Calculated properties

## ordered InSe₀.₅S₀.₅ (R3m, rhombohedral), (0001) plane strained biaxially by +0.75%
PBE+D3(BJ) results
lattice parameter a: 3.989 Å
c lattice constant: 24.38 Å
mass per unit volume: 5.051 g/cm³
mean NN distance: 2.605 Å
shortest In nearest-neighbour distance: 2.562 Å
first-shell In bond distance (max.): 2.796 Å

## Ba₃AsPO₈ (R3m, rhombohedral), under uniaxial strain of +4.5% in the [0001] direction, other dimensions fixed
HSE06@PBE results
theoretical direct band gap: 6.293 eV

## zinc-blende cadmium telluride (F4̄3m, cubic), (111) plane strained biaxially by +2%
B3LYP results
theoretical energy band gap: 1.5 eV
experiment: unstrained CdTe (F-43m): band gap = 1.44 eV

## KGeAsCl₂ (P6̄m2, hexagonal), 1.5 GPa
DFT-PBE results
mean atomic volume: 29 A^3/atom

## Hf₂ZrSe₃Te₃ (P3m1, trigonal)
r2SCAN+rVV10 results
D(E) averaged from about 0.2 eV below to about 0.2 eV above E_F: 0.162 states/eV per atom

## BaCaNb2O6 (P4/mmm)
DFT-PBE results
remark: doubtful: it includes the strain energy of another functional's geometry
formation energy per atom: -2.8 eV per atom

## CuPt-ordered GaAs₀.₅Sb₀.₅ (R3m, rhombohedral), lattice fixed to that of Al₂AsSb
LAK results
remark: doubtful
D(E) averaged from about 0.2 eV below to about 0.2 eV above E_F: 0.008 states/eV per atom

## Ba2ZrSnO6 (Fm-3m), +2.4% shear strain between [001] and [110]
DFT-PBEsol results
remark: doubtful
hole conductivity effective mass (directional harmonic mean): 1.180 m_e

## ordered In₁.₅Al₁.₅N₂Sb (P3m1, trigonal)
PBE+D3(BJ) results
D(E) averaged from about 0.4 eV below to about 0.4 eV above E_F: 0.205 states/eV per atom

## B2 CoGa, under uniaxial strain of -3.6% in the [110] direction, other dimensions fixed
AM05 results
remark: without LO-TO splitting
maximum zone-center phonon frequency (no LO-TO splitting): 305 cm⁻¹

## HfTi2W3N6 (P3m1), -1% biaxial strain in the (0001) plane
DFT-PBE results
D(E) averaged from about 0.4 eV below to about 0.4 eV above E_F: 0.365 states/eV per atom

## AlB2-type calcium disilicide
DFT-r2SCAN results
mean atomic volume: 20 A^3/atom
experiment: CaSi2 (P-3m1): volume = 22.25 Å³/atom (diffraction)

## Fe₄As (P4̄3m, cubic)
AM05 results
magnetic moment per atom: 1.8 Bohr magnetons per atom

## Cr₉Ag₂CuO₁₆ (P4̄m2, tetragonal)
PBE+U results
mean atomic volume: 11 A^3/atom

## Zn3STe2 (Cm), +3% biaxial strain in the (010) plane, other dimensions held
DFT-PBE results
mean in-plane stress σ_∥ (positive = tensile): 3.143 GPa

## ordered BaZr₀.₅Ti₀.₅O₃ (P4/mmm, tetragonal), (110) plane strained biaxially by +1.5%
PBE0 results
theoretical energy band gap: 4.2 eV
experiment: unstrained BaZr0.5Ti0.5O3 (alloy, Pm-3m): band gap = 3.3 eV (diffuse reflectance)

## La2FeAlO6 (P4/mmm)
DFT-PBEsol results
D(E) averaged from about 0.2 eV below to about 0.2 eV above E_F: 0.259 states/eV per atom
spin polarization near the Fermi level: -58.07 %

## Mg₂AsBr (R3m, rhombohedral)
DFT-r2SCAN results
lowest Γ-point phonon frequency excluding acoustic modes (imaginary reported as negative): 50.46 cm⁻¹

## MnCo₇ (P4/mmm, tetragonal)
DFT-PBEsol results
lattice parameter a: 3.466 Å
c lattice constant: 6.931 Å
mass per unit volume: 9.321 g/cm³
mean NN distance: 2.450 Å

## titanium orthosilicate (TiSiO₄) (Cmmm, orthorhombic)
DFT-PBEsol results
polycrystalline transverse sound velocity: 5.930 km s⁻¹
θ_D^el: 939.2 K

## iron trigallide (FeGa₃) (P4₂/mnm, tetragonal)
DFT-r2SCAN results
remark: doubtful
hole conductivity effective mass (directional harmonic mean): 1.736 m_e

## MgGe₂Sn₃O₆ (P4mm, tetragonal), lattice fixed to that of MgCd₂Sn₃O₆
rev-vdW-DF2 results
hole conductivity effective mass (directional harmonic mean): 1.938 m_e

## Mn₃P₂O₈ (P2₁/c, monoclinic)
PBE+U results
mean atomic volume: 13 A^3/atom
experiment: volume = 12.00 Å³/atom (diffraction)

## W2MoGe2Si4 (Cm), -3% uniaxial strain along [010]
rev-vdW-DF2 results
D(E) averaged from about 0.2 eV below to about 0.2 eV above E_F: 0.177 states/eV per atom